Computed values

With TM, we obtain for TaWCu2Rh2 [Imm2] an electronic density of states near the Fermi level (within about 0.2 eV) of 0.950 states/eV per atom.
With optPBE-vdW, we obtain for orthorhombic Mn-Pt compound MnPt₇ [Cmmm] an electronic density of states near the Fermi level (within about 0.2 eV) of 1.206 states/eV per atom, a spin polarization near the Fermi level of 21.07 % and a largest local magnetic moment (spin contribution) of 3.623 μB.
Calculations on Mn2AgSnSe4 [I-42m] with PBEsol yield an electronic density of states near the Fermi level (within about 0.2 eV) of 0.542 states/eV per atom and a largest local magnetic moment (spin contribution) of 3.890 μB.
Calculations on orthorhombic calcium europium iron silicide (CaEuFe₄Si₄) [Cmmm] with AM05+U yield an electronic density of states near the Fermi level (within about 0.2 eV) of 0.974 states/eV per atom, a spin polarization near the Fermi level of -28.41 % and a largest local magnetic moment (spin contribution) of 6.646 μB.
Calculations on hexagonal Au-Ag compound Au₅Ag [P6̄2m] with HSE06 yield an electronic density of states near the Fermi level (within about 0.2 eV) of 0.227 states/eV per atom.
With r2SCAN, we obtain for tetragonal Co-Ni compound CoNi₄ [I4/m] (shear strain of +4.5% between the [110] and [001] directions) an electronic density of states near the Fermi level (within about 0.2 eV) of 1.141 states/eV per atom, a spin polarization near the Fermi level of -75.54 %, a largest local magnetic moment (spin contribution) of 2.007 μB, a strain energy of 9.796 meV atom⁻¹ and a τ_shear of 6.674 GPa.
Calculations on tetragonal Ta-Zn compound TaZn₈ [I4/mmm] with r2SCAN yield an electronic density of states near the Fermi level (within about 0.2 eV) of 0.257 states/eV per atom.
With LDA, we obtain for tetragonal Pt-Co-Al compound Pt₄CoAl₅ [P4/mmm] (shear strain of +4.5% between the [001] and [100] directions) an electronic density of states near the Fermi level (within about 0.2 eV) of 0.428 states/eV per atom.
With rVV10, we obtain for Mn3Sn [P63/mmc] (at 6 GPa) an electronic density of states near the Fermi level (within about 0.2 eV) of 0.947 states/eV per atom, a spin polarization near the Fermi level of 15.57 %, a largest local magnetic moment (spin contribution) of 1.651 μB, a magnetocrystalline anisotropy energy E_MCA (positive favors an easy axis) of -0.078 meV atom⁻¹, a magneto-crystalline anisotropy energy (MAE) per volume (positive values favour an easy axis) of -0.923 MJ/m³ and an orbital contribution to the magnetic moment of the most magnetic element of 0.022 μB. In experiments on Mn3Sn (P63/mmc) at ambient pressure, the ordered moment is 3 μB (for Mn, by neutron diffraction).
Calculations on hexagonal Ti-Pd-Ni-Al compound TiPdNiAl [P6̄m2] ((101̄0) in-plane biaxial strain of +1%) with r2SCAN (remark: doubtful: the differences between the cells may be largely numerical noise or rounding) yield an electronic density of states near the Fermi level (within about 0.2 eV) of 0.690 states/eV per atom.
Calculations on NbCrPt6 [P4/mmm] with r2SCAN yield an electronic density of states near the Fermi level (within about 0.2 eV) of 0.690 states/eV per atom, a spin polarization near the Fermi level of 44.85 % and a largest local magnetic moment (spin contribution) of 3.554 μB.
With PBEsol, we obtain for cubic Cr-Ir-Rh compound Cr₆IrRh [Pm3̄] ((001) in-plane biaxial strain of +2%) an electronic density of states near the Fermi level (within about 0.2 eV) of 1.572 states/eV per atom, a strain energy of 14.85 meV atom⁻¹ and a mean in-plane normal stress in the tension-positive convention of 9.698 GPa.